DFT results

When NaLi2Be2H7 in I4/mmm is calculated with DFT-r2SCAN, the V/N is 7.2 Å3/atom. When LiThON in R-3m is calculated with DFT-r2SCAN, the V/N is 13.8 Å3/atom. We ran DFT-PBE on PdPtSi in P-62m and found that its V/N is 14.7 Å3/atom. We ran DFT-PBE on NaB2F7 in C2 and found that its V/N is 14.5 Å3/atom. We ran DFT-r2SCAN on Li5Mg4Hg in P2/m and found that its V/N is 19.8 Å3/atom. When Os4RhIr4 in I4/mmm is calculated with DFT-PBE, the V/N is 14.4 Å3/atom. When NaB3O5 (sodium triborate) in Pc is calculated with DFT-PBE, the V/N is 10.6 Å3/atom. In experiments on NaB3O5 (P21/c), the volume is 11.12 Å³/atom (diffraction). When RbNdSe2 in R-3m is calculated with r²SCAN+rVV10, the V/N is 32.3 Å3/atom. In experiments on it, the volume is 31.93 Å³/atom (153 K, diffraction). We ran DFT-r2SCAN on BaPbO2 in Cc and found that its V/N is 20.3 Å3/atom. We ran r²SCAN+rVV10 on RbSc2SbSe5 in P21/m and found that its V/N is 28.1 Å3/atom. We ran DFT-r2SCAN on Be7BP3 in Amm2 and found that its V/N is 11.1 Å3/atom. We ran r²SCAN+U on Sr2NiUO6 in R-3 and found that its V/N is 13.6 Å3/atom.